* hexagonal silica (P6$_{5}$22): r²SCAN (remark: without LO-TO splitting) maximum zone-center phonon frequency (no LO-TO splitting) 1263 cm⁻¹ [lab value: SiO2 (rutile (stishovite), P42/mnm): highest zone-centre phonon 967 cm⁻¹ (Raman scattering)]
* rhombohedral PbCdSeTe (R3m), +1.6% uniaxial strain along [0001], other dimensions held: LDA (remark: without LO-TO splitting) maximum zone-center phonon frequency (no LO-TO splitting) 131 cm⁻¹
* chalcopyrite CuGaSe2 (I-42d), -1.5% biaxial strain in the (001) plane: GGA-PBE (remark: without LO-TO splitting) maximum zone-center phonon frequency (no LO-TO splitting) 236 cm⁻¹ [lab value: unstrained CuGaSe2 (chalcopyrite, I-42d): highest zone-centre phonon 273 cm⁻¹ (single crystal, E mode, Raman)]
* trigonal K$_{2}$PtC$_{2}$ (P$\bar{3}$m1), +4.5% biaxial strain in the (11-20) plane: PET-OMat-S (machine-learned potential) (remark: without LO-TO splitting) maximum zone-center phonon frequency (no LO-TO splitting) 1696 cm⁻¹ [lab value: unstrained K2PtC2 (P-3m1): highest zone-centre phonon 1840 cm⁻¹ (powder, Raman)]
* B2 ScRu: MACE-MPA-0 (machine-learned potential) (remark: without LO-TO splitting) maximum zone-center phonon frequency (no LO-TO splitting) 165 cm⁻¹
* rock-salt silver chloride (Fm$\bar{3}$m): r²SCAN (remark: without LO-TO splitting) maximum zone-center phonon frequency (no LO-TO splitting) 116 cm⁻¹ [lab value: highest zone-centre phonon 119 cm⁻¹ (25 K, far-infrared reflection)]
* Cu3Au-type TiZn$_{3}$: MACE-MPA-0 (machine-learned potential) (remark: without LO-TO splitting) maximum zone-center phonon frequency (no LO-TO splitting) 222 cm⁻¹
* GaAlSb2 (Pmn21): GGA-PBE (remark: without LO-TO splitting) maximum zone-center phonon frequency (no LO-TO splitting) 313 cm⁻¹
* orthorhombic silicon diselenide (Ibam): PBE+D3(BJ) (remark: without LO-TO splitting) maximum zone-center phonon frequency (no LO-TO splitting) 493 cm⁻¹ [lab value: highest zone-centre phonon 515 cm⁻¹ (bulk chain structure of edge-sharing tetrahedra, Raman)]
* cubic HfO2 (Fm-3m): GGA-PBE (remark: without LO-TO splitting) maximum zone-center phonon frequency (no LO-TO splitting) 568 cm⁻¹ [lab value: HfO2 (monoclinic, P21/c): highest zone-centre phonon 774 cm⁻¹ (highest Raman-active mode, Raman spectroscopy)]
* Hg3SSeTe (P3m1): Stillinger-Weber (force field) (remark: without LO-TO splitting) maximum zone-center phonon frequency (no LO-TO splitting) 330 cm⁻¹
* rhombohedral ScGa$_{2}$AlO$_{6}$ (R3): SevenNet-l3i5 (machine-learned potential) (remark: without LO-TO splitting) maximum zone-center phonon frequency (no LO-TO splitting) 659 cm⁻¹